Simulation summary

PBEsol + transition-state theory with r2SCAN vibrations run on the Si vacancy on Si-terminated C49 TiSi2(010), ideal cut, lowest-energy termination (remark: the same calculation in r2SCAN missed its lab check on pure metals' adatoms; this ideal face wouldn't be stable in equilibrium) finished: log10 of the defect's own diffusion coefficient in cm²/s at 300 °C (along [100]) = -5.8, log10 of the surface mass-transport diffusivity δD in cm³/s at 100 °C (along [100], stoichiometric crystal) = -27.2, log10 of the surface mass-transport diffusivity δD in cm³/s at 300 °C (along [100], stoichiometric crystal) = -21.9, log10 of the surface mass-transport diffusivity δD in cm³/s at 400 °C (along [100], stoichiometric crystal) = -20.4
RPBE//rev-vdW-DF2 run on acac-release step BHOC(CH3)(CHC(CH3)(O))* ⟶ acac* + BH* at the Mo(111) surface, acac: acetylacetonate (remark: not checked against measurements) finished: reaction energy (each species adsorbed separately) = -0.29 eV
HSE06+D3(BJ)//r2SCAN+rVV10 run on a single In adatom on bare monoclinic HfO2(-111), unreacted with the surface (remark: the same calculation in r2SCAN+rVV10 missed its lab check) finished: binding energy against the free atom (positive if bound) = 1.44 eV
B2GP-PLYP-D3(BJ)//ωB97X-D3(BJ) run on loss of GeH3 from Ga(GeH3)Cl2 to give GaCl2 in the gas phase (remark: not checked against measurements) finished: bond dissociation energy at 0 K = 2.90 eV
transition-state theory on optB88-vdW//r2SCAN+rVV10 run on bare (110) face of tungsten, reaction Hf(NMe2)4 → C8H23HfN4* + H* (by C-H scission; Hf(NMe2)4 = tetrakis(dimethylamido)hafnium) at a full inhibitor layer of methanesulfonic acid (bound by MeSO3H → CH3SO3* + ½ H2; 6.1 per nm²), less one molecule per cell,, A = 1.48 nm², P = 10 Pa (remark: not checked against measurements; a lower path may exist; a product has no bond to the surface, and might desorb; an unconfirmed saddle; assumes that the H is carried off; its electronic state is in doubt; the inhibitors move aside, over an unknown barrier; with estimated vibrations) finished: log10 of the net rate per site in s⁻¹, ignoring competing reactions (150 °C) = -14.2, log10 of the net rate per site in s⁻¹, ignoring competing reactions (250 °C) = -12.8, log10 of the net rate per site in s⁻¹, ignoring competing reactions (350 °C) = -11.8
HSE run on interstitial Cl in a-InGaZnO4 cooled at a rate of 270 K ps⁻¹, vs. ½Cl2, Fermi level set to the CB edge, relaxed site structure for q = -1: twofold-coordinated chloride, r(Cl–In) = 2.58 Å and 2.71 Å (remark: a learned potential made the glass; not checked against measurements; one site in one model) finished: formation energy (charge -1) = -1.56 eV
transition-state theory on optB88-vdW//r2SCAN+rVV10 run on bare (0001) face of ruthenium, reaction Ru(EtCp)2 → C14H17Ru* + H* (by C-H scission; Ru(EtCp)2 = bis(ethylcyclopentadienyl)ruthenium) at a full inhibitor layer of butylamine (bound by BuNH2 → C4H10N* + ½ H2; 2.5 per nm²), less one molecule per cell,, A = 1.57 nm², P = 10 Pa (remark: not checked against measurements; a higher saddle may lie on the way; an unconfirmed saddle; the inhibitors move aside, over an unknown barrier; with estimated vibrations) finished: log10 of the net rate per site in s⁻¹, ignoring competing reactions (150 °C) = 4.2, log10 of the net rate per site in s⁻¹, ignoring competing reactions (250 °C) = 4.1, log10 of the net rate per site in s⁻¹, ignoring competing reactions (350 °C) = 4.1
ωB97X-D3(BJ) run on an intermediate of the gas-phase ligand exchange In(CH3)3 + Al(C2H5)3 → In(C2H5)(CH3)2 + Al(C2H5)2(CH3), singlet, with both the old and the new bonds finished: Al-C distance (bond that the reaction forms) = 2.12 Å, Al-C Mayer bond order (bond that the reaction forms) = 0.70
transition-state theory on r2SCAN+rVV10 run on clean TiN (100) facet, reaction RuO4 → RuO3* + O* at a full inhibitor layer of benzotriazole (bound by benzotriazole → C6H4N3* + ½ H2; 5.0 per nm²), A = 1.78 nm², P = 10 Pa (remark: not checked against measurements; from a constrained structure, not a true saddle; the adsorbed precursor is ionized, so this holds only at about one per cell; the top may be a constrained point on the way into the layer; with estimated vibrations) finished: log10 of the prefactor of the reaction from the adsorbed state in s⁻¹ (250 °C) = 12.1, log10 of the rate constant of the reaction from the adsorbed state in s⁻¹ (250 °C) = -15.4
transition-state theory on r2SCAN+rVV10 run on bare (111) face of platinum, reaction MoO2Cl2 → MoO2Cl* + Cl* at a full inhibitor layer of butanethiol (bound by BuSH → C4H9S* + ½ H2; 5.4 per nm²), A = 1.67 nm², P = 10 Pa (remark: not checked against measurements; from a constrained structure, not a true saddle; the top may be a constrained point on the way into the layer; with estimated vibrations) finished: log10 of the prefactor of the reaction from the adsorbed state in s⁻¹ (400 °C) = 13.1, log10 of the rate constant of the reaction from the adsorbed state in s⁻¹ (400 °C) = 1.7
LDA run on w-Al0.67Sc0.33N:Ga with Ga at 16.7% of cation sites, (0001) layer biaxially strained by +3%, one Al24Sc16Ga8N48 quasirandom cell, no configurational averaging (remark: the same calculation in HSE06 missed its lab check) finished: calculated band gap (counting any defect levels) = 2.37 eV
HSE06-D3(BJ)//r2SCAN+rVV10 run on hydroxylated α-cristobalite SiO2(101) with 4.9 single silanols per nm², reaction O-MoOCl3* + H2O + H2O → O-MoOCl2(OH)* + HCl + H2O (co-reactant's ligand exchange; following O-H* + MoOCl4 → O-MoOCl3* + HCl; the grafted Mo is bonded to one O of the surface), A = 1.63 nm² per surface cell (remark: r2SCAN+rVV10 missed its lab check on barriers; a lower path may exist; no saddle was found) finished: activation barrier (from the adsorbed state) = 1.69 eV
LAK on r2SCAN geometries run on amorphous oxide of In and Ga in the atomic ratio 1:1, In atom (bonded to 6 O at 2.09 to 2.34 Å), pristine, quenched model 3 (remark: such values missed their lab check, which had only other elements; a learned potential made the glass) finished: quadrupole coupling C_Q of ¹¹⁵In = -196 MHz
LAK on r2SCAN geometries run on amorphous phase of In-Ga-Zn-O with 2:1:3 cation stoichiometry, O atom (neighbours Zn at 1.99 Å (which has 4 O), In at 2.18 Å (5 O), In at 2.20 Å (4 O), In at 2.21 Å (6 O); 3.35 Å from the defect) at an O vacancy holding one H (charge 0; as H on metal; the missing O was bonded to 2 In and 2 Zn; nearest metals Zn at 1.9 Å, In at 2.0 Å, Zn at 2.0 Å, In at 2.5 Å and In at 3.5 Å) (remark: a learned potential made the glass; it may ionize in a larger cell; this form is never the stable one in HSE06) finished: net s spin on the atom (in its PAW sphere) = 0.014 electrons, net p spin on the atom (in its PAW sphere) = 0.066 electrons
B3LYP-D4/C-PCM with no outer waters run on aqueous-phase HF, singlet finished: F-H bond length of the most positive H = 0.936 Å, zero-point energy = 23.4 kJ/mol
RPBE-D3//r2SCAN+rVV10 run on CF3 on a clean germanium (100) surface, p(2×2) reconstruction with asymmetric (buckled) dimers, coverage 0.78 × 10¹⁴ cm⁻², molecular state (remark: the same calculation in r2SCAN+rVV10 missed its lab check) finished: adsorption energy (negative if bound) = -1.98 eV
HSE run on Σ21 (4-21)[11-2] symmetric tilt grain boundary in rock-salt MgO (remark: not checked against measurements) finished: work of separation = 2.11 J/m²
r2SCAN+rVV10 run on layered hexagonal (held flat) AlN with Li on 16.7% of the cation sites and V on 16.7% of the cation sites, stress-free, one quasi-random Al32Li8V8N48 cell (remark: not checked against measurements; an electronic state is unsure) finished: lattice constant a = 3.312 Å, lattice constant c = 4.141 Å
ωB97M-V//r2SCAN+rVV10 run on fluorinated bixbyite In2O3(111), with 3.4 F per nm², ligand transfer F* + SiHCl(CH3)2 → Cl* + SiHF(CH3)2, which hands Cl to a top In atom (originally bonded to 3 O and 3 F), 1.78 nm² cell (remark: not checked against measurements) finished: adsorption energy before reaction (negative if bound) = -0.53 eV, reaction energy (from the separated reactants to the separated products) = -0.81 eV, reaction energy (from the separated reactants to the adsorbed products, before desorption) = -1.47 eV, desorption energy of the gaseous product = 0.66 eV
ωB97X-D3(BJ) run on ligand exchange between NbBr5 and SiH3N(CH3)2 to give Nb(N(CH3)2)Br4 and SiH3Br in the gas phase finished: reaction entropy at 298 K and 1 bar = 0.9 J/(mol K), zero-point contribution to the reaction enthalpy = -0.4 kJ/mol
CCSD(T)//ωB97X-D3(BJ) run on gas-phase dissociative ionization e⁻ + SiMe3(vinyl) → SiMe2(vinyl) + CH3⁺ + 2 e⁻ (remark: not checked against measurements) finished: thermochemical threshold energy at 0 K = 13.67 eV
GGA-PBEsol run on Si substituting for Al at the coincidence interface of RuAl(110) with Ti-terminated TiN(111), one solute atom per 1.64 nm², matched at 13:21 surface cells, rotated by 11.3°, TiN strained by 1.7% and -1.2% (remark: the same calculation in r2SCAN missed its lab check; an idealized interface, with no sites tried inside the TiN; the conductor would break within itself first) finished: Rice-Wang change in the work of separation per solute atom (negative if embrittling) (solute on the TiN fracture surface) = 3.72 eV
r²SCAN run on ZrPdSb (space group Pnma), c > a > b finished: lattice constant a = 6.844 Å, lattice constant b = 4.333 Å, lattice constant c = 7.978 Å; vs experiment: a = 6.814, b = 4.289, c = 7.87 Å (diffraction, on the paper's own axes)
r2SCAN with semicore states run on amorphous oxide of In and Zn in the atomic ratio 1:5, O atom (bonded to 1 In and 2 Zn at 1.92 to 2.12 Å), pristine, quenched model 1 (remark: such values missed their lab check; a learned potential made the glass) finished: quadrupole coupling C_Q of ¹⁷O = 3.49 MHz
PBE0-D3(BJ)//ωB97X-D3(BJ) run on the gas-phase dissociative ionization e⁻ + CuCp(PF3) → CuCp + PF3⁺ + 2 e⁻ (remark: not checked against measurements) finished: thermochemical threshold energy at 0 K = 13.13 eV
harmonic transition-state theory on RPBE//rev-vdW-DF2 run on the reaction SiI2N(CH3)2* → SiIN(CH3)2* + I* on Si-terminated hexagonal MoSi2(10-11) (remark: the surface itself rearranges) finished: log10 of the backward rate constant in s⁻¹ (300 °C, per site at unit coverages) = 5.3
ωB97M-V/SMD//B3LYP-D4 with no outer waters run on the aqueous conversion of [Fe(NH3)5(H2O)]²⁺ (octahedral, quintet) to [Fe(NH3)5(H2O)]²⁺ (octahedral, singlet) (remark: not checked against measurements) finished: standard Gibbs energy change at 25 °C = 52.9 kJ/mol
r2SCAN on r2SCAN+rVV10 geometries run on bare Co(0001), Si atom (in C3H9Si; bonded to 3 C, and to 3 Co of the surface) of reacted SiHMe3 (split into C3H9Si (on Co) and H (on Co)), coverage 1.19 per nm² (remark: other products may be lower) finished: Bader charge of Si (ground state) = 2.00 e, Bader charge of Si (with the core hole, counting its charge) = 1.10 e, adsorbate's gain of Bader electrons with the core hole (which overstates the charge transfer) = 0.84
rev-vdW-DF2 run on Si(100)-(2×1), with one H on each dimer atom, band of the antisymmetric deformation of CH3 bonded to C (2 modes per cell) at the reacting site after the step Si-H* + Hf(NEtMe)4 → Si-NEtMe* + HfH(NEtMe)3, 1.2 nm² cell (remark: not checked against measurements; the product may have lower forms) finished: infrared intensity (per cell, field normal to the surface) = 5.3 km/mol
r2SCAN+rVV10//rev-vdW-DF2 run on the reaction Ta(CH3)Br4* + H* → TaBr4* + CH4* on Al-terminated Al3Ta(110) (remark: the same calculation in rev-vdW-DF2 missed its lab check; a lower minimum lies just before the saddle) finished: activation barrier from the separately adsorbed reactants = 0.60 eV
r2SCAN + Boltzmann transport with a constant mean free path run on alpha-MgPd3 (space group I4/mmm), relaxed using the r2SCAN functional (remark: this method missed its lab check; the mean Hall coefficient's sign depends on the scattering that is assumed; the bands' parts of the mean Hall coefficient nearly cancel, so unequal scattering could change even its sign) finished: ordinary weak-field Hall coefficient at 295 K (negative if electron-like) (field along a) = 1.28 ×10⁻¹⁰ m³/C, ordinary weak-field Hall coefficient at 295 K (negative if electron-like) (field along c) = -0.678 ×10⁻¹⁰ m³/C, ordinary weak-field Hall coefficient at 295 K (negative if electron-like) (averaged over directions) = 0.626 ×10⁻¹⁰ m³/C
r2SCAN+rVV10 run on monoclinic (P21/c) HfO2 with Gd on 12.5% and Ge on 6.25% of cation sites and compensating vacancies on 3.12% of O sites, zero external stress, random alloy modelled by one Hf26Gd4Ge2O62 SQS (remark: a more distorted form of the stress-free monoclinic phase is lower) finished: mean Bader charge of Gd = 2.20 e, mean Bader charge of Hf = 2.71 e, mean Bader charge of Ge = 2.55 e, mean Bader charge of O = -1.36 e